1. K$_2$HfF$_6$ (potassium hexafluorohafnate) (C2/c): r2SCAN depth of the self-trapped hole's level 4.44 eV, hole self-trapping energy 1.832 eV
2. MgAlCrS$_4$(110) (Imma): r2SCAN surface energy 0.73 J/m2
3. BaTi2O5 (C2): HSE06 theoretical least direct gap 4.21 eV, theoretical band gap with spin-orbit coupling 3.68 eV; vs expt.: optical gap 3.4 eV (roughly, at an unstated temperature, from the optical absorption edge, on a single crystal)
4. PaRu2Al (P4/mmm): r2SCAN formation energy -0.69 eV/atom
5. Y$_2$AgAl$_3$ (Cm): r2SCAN density 4.76 g/cm³, energy above competing phases 21 meV/atom, cohesive energy 4.16 eV/atom, states at Fermi level 0.47 per eV per atom
6. rock-salt scandium monoselenide(100) (Fm$\bar{3}$m): r2SCAN+rVV10 work function 3.16 eV
7. Li$_2$ZnSnTe$_4$ (I$\bar{4}$2m): HSE06+D3 volume 29.0 Å³/atom
8. La$_2$HfSe$_5$ (Pnma): derived from a search for surface states (r2SCAN) (remark: may differ on a face or cut of like energy) share of the crystal's semilocal gap that the face keeps 100 %
9. Zn5Se4S (R3m), (11-20) surface: r2SCAN (remark: on (11−20), next to S and Zn) barrier to splitting adsorbed H2 in r2SCAN 1.14 eV, barrier to splitting gaseous H2 in r2SCAN 1.08 eV, energy of H2's fragments side by side in r2SCAN 0.82 eV, transition-state energy for splitting H2 in r2SCAN 1.08 eV
10. K$_2$Dy$_4$Cu$_4$S$_9$ (C2/m): r2SCAN shear modulus 36 GPa, Young's modulus 91 GPa
11. HgIn$_2$O$_4$ (Fd$\bar{3}$m): the study of doping limits (r2SCAN, against HSE06's band edges) n-type doping limit below the conduction-band bottom -1.51 eV, p-type doping limit above the valence-band top 1.93 eV
12. Ba$_2$SiTe$_4$ (P2$_1$/m): derived from HSE06, and from the study of self-trapping (r2SCAN, with the carrier's self-interaction removed), with any spin-orbit correction theoretical band gap, with any spin-orbit shift, less the depth of the self-trapped hole's level 0.72 eV